Simulation summary

| formula | space group | system | theory | remark | result | measured |
|---|---|---|---|---|---|---|
| Ti5NiBSi2 | Amm2 | -1% biaxial strain parallel to (001) | PBE | - | average DOS within approximately ±0.2 eV of the Fermi level 0.926 states/eV per atom | - |
| YGaGe | P-62m | - | PBEsol | doubtful | average DOS within approximately ±0.2 eV of the Fermi level 0.353 states/eV per atom | - |
| NiCuSe2S2 | P2/m | sheared by +2.25% between the [010] and [100] axes | PBE | - | average DOS within approximately ±0.2 eV of the Fermi level 0.594 states/eV per atom; elastic strain energy 0.342 meV/atom; τ_shear 0.245 GPa | - |
| Ni3AgAl4 | Cmmm | +1.5% biaxial strain parallel to (001) | PBEsol | - | average DOS within approximately ±0.2 eV of the Fermi level 0.324 states/eV per atom; half-trace of the in-plane stress tensor (compression negative) 3.019 GPa | - |
| PdIn3 | I4/mmm | - | PBEsol | - | average DOS within approximately ±0.2 eV of the Fermi level 0.403 states/eV per atom; mean Fermi speed 10.07 10⁵ m/s | - |
| SbNbCl8 | C2/m | pressurized to 2 GPa | LDA | - | average DOS within approximately ±0.2 eV of the Fermi level 0.265 states/eV per atom | - |
| Hf2Si3C5 | R3m | - | LDA | - | average DOS within approximately ±0.2 eV of the Fermi level 0.275 states/eV per atom | - |
| Co3Cu | Cmmm | - | WC | - | average DOS within approximately ±0.2 eV of the Fermi level 1.103 states/eV per atom; spin polarisation in the vicinity of the Fermi level -71.25 %; maximum local spin moment 1.636 μ_B | - |
| Sr2CuSbO6 | Fm-3m | -1% uniaxial strain along [001] | PBE+D3 | - | average DOS within approximately ±0.2 eV of the Fermi level 0.192 states/eV per atom; spin polarisation in the vicinity of the Fermi level -63.29 %; maximum local spin moment 0.997 μ_B | - |
| Mn3NiP | P4/mmm | - | PBE | not the ground state | average DOS within approximately ±0.2 eV of the Fermi level 0.870 states/eV per atom; spin polarisation in the vicinity of the Fermi level -35.33 %; maximum local spin moment 3.664 μ_B | - |
| YTaCu2Si4 | P4mm | - | PBEsol | - | average DOS within approximately ±0.2 eV of the Fermi level 0.277 states/eV per atom | - |
| MgGd2Ge2 | P4/mbm | +1.5% [001] uniaxial strain | PBE | - | average DOS within approximately ±0.2 eV of the Fermi level 0.356 states/eV per atom; spin polarisation in the vicinity of the Fermi level -6.28 %; maximum local spin moment 6.813 μ_B; elastic strain energy 1.539 meV/atom; σ (uniaxial, tension positive) 1.399 GPa | - |
| HgSiN2 | R-3m | pressurized to 2.5 GPa | PBE+rVV10L | doubtful | average DOS within approximately ±0.2 eV of the Fermi level 0.079 states/eV per atom | - |
| FeIr2Sn3 | Cmmm | - | r2SCAN | - | average DOS within approximately ±0.2 eV of the Fermi level 0.548 states/eV per atom; spin polarisation in the vicinity of the Fermi level -5.73 %; maximum local spin moment 2.401 μ_B | - |
| CaYSbS | P4/mmm | - | rev-vdW-DF2 | - | average DOS within approximately ±0.2 eV of the Fermi level 0.042 states/eV per atom; Voigt–Reuss–Hill shear modulus 39.51 GPa; polycrystalline Young's modulus (Hill) 96.80 GPa; single-crystal elastic constant C11 105.2 GPa; single-crystal elastic constant C12 54.11 GPa; single-crystal elastic constant C13 18.37 GPa | - |
| C54 titanium disilicide | Fddd | biaxially strained by +2.4% in the (001) plane, cell otherwise fixed | PBE | - | average DOS within approximately ±0.2 eV of the Fermi level 0.378 states/eV per atom; elastic strain energy 15.72 meV/atom; half-trace of the in-plane stress tensor (compression negative) 6.885 GPa | - |
| gamma′-tetranickel nitride | - | - | r2SCAN | - | average DOS within approximately ±0.2 eV of the Fermi level 1.280 states/eV per atom; spin polarisation in the vicinity of the Fermi level -65.74 %; maximum local spin moment 0.763 μ_B | - |
| HfTi3NbN5 | R3m | +1% biaxial strain in the (0001) plane | PBE | - | average DOS within approximately ±0.2 eV of the Fermi level 0.430 states/eV per atom; elastic strain energy 2.888 meV/atom; half-trace of the in-plane stress tensor (compression negative) 4.554 GPa | - |
| Fe7Pt | Im-3m | at the lattice parameters of Fe7Co | WC | - | average DOS within approximately ±0.2 eV of the Fermi level 1.122 states/eV per atom; spin polarisation in the vicinity of the Fermi level 2.72 %; maximum local spin moment 2.186 μ_B | - |
| AgTe | F-43m | - | PBEsol | - | average DOS within approximately ±0.2 eV of the Fermi level 0.804 states/eV per atom; mean Fermi speed 6.014 10⁵ m/s; single-crystal elastic constant C11 52.80 GPa; single-crystal elastic constant C12 53.05 GPa; single-crystal elastic constant C44 3.54 GPa | - |
| FeCoB | Fmmm | - | PBE | - | average DOS within approximately ±0.2 eV of the Fermi level 0.721 states/eV per atom; spin polarisation in the vicinity of the Fermi level -26.03 %; maximum local spin moment 1.969 μ_B | - |
| L12 PdAu3 | Pm-3m | uniaxial strain ∥ [001]: +3%, transverse dimensions constant | PBEsol | doubtful | average DOS within approximately ±0.2 eV of the Fermi level 0.328 states/eV per atom | - |
| NaMoS3 | Pm-3m | pressurized to 6 GPa | LDA | - | average DOS within approximately ±0.2 eV of the Fermi level 0.521 states/eV per atom | - |
| cobalt (Co) | Fm-3m | - | PBE | - | average DOS within approximately ±0.2 eV of the Fermi level 1.191 states/eV per atom; mean Fermi speed 3.681 10⁵ m/s; spin polarisation in the vicinity of the Fermi level -74.42 %; maximum local spin moment 1.677 μ_B | Co (cubic close-packed (fcc), nanocrystalline, Fm-3m): ordered moment 1.8 μB (film, 21.6 nm, for Co, 300 K, SQUID magnetometry) |
| Ti3VB4 | Pm | +3% biaxial strain parallel to (001) | AM05 | - | average DOS within approximately ±0.2 eV of the Fermi level 0.545 states/eV per atom | - |
| Co2OSeI2 | Pmm2 | - | LDA | - | average DOS within approximately ±0.2 eV of the Fermi level 0.994 states/eV per atom; spin polarisation in the vicinity of the Fermi level -51.79 %; maximum local spin moment 0.856 μ_B | - |
| MoReSe4 | Cm | at the lattice parameters of MoReTe4 | LDA | - | average DOS within approximately ±0.2 eV of the Fermi level 0.532 states/eV per atom; maximum local spin moment 0.000 μ_B | - |
| B2NSb | R3m | - | LDA | - | average DOS within approximately ±0.2 eV of the Fermi level 0.190 states/eV per atom; mean Fermi speed 4.607 10⁵ m/s | - |
| Ta4NbC5 | I4/mmm | sheared by +2.4% between the [001] and [110] axes | PW91 | - | average DOS within approximately ±0.2 eV of the Fermi level 0.324 states/eV per atom | - |
| strontium diazenide (SrN2) | I4/mmm | - | PBEsol | - | average DOS within approximately ±0.2 eV of the Fermi level 0.486 states/eV per atom; mean Fermi speed 5.338 10⁵ m/s | - |
| CsCl-type YZn | - | - | PBEsol | doubtful | average DOS within approximately ±0.2 eV of the Fermi level 1.145 states/eV per atom; mean Fermi speed 2.934 10⁵ m/s | - |
| W3GeSi5 | Fmm2 | biaxially strained by +4.5% in the (001) plane, cell otherwise fixed | r2SCAN+D3(BJ)-ATM | doubtful: the average over energy may be far from the value at the Fermi level itself, and can even change the other way | average DOS within approximately ±0.2 eV of the Fermi level 0.088 states/eV per atom | - |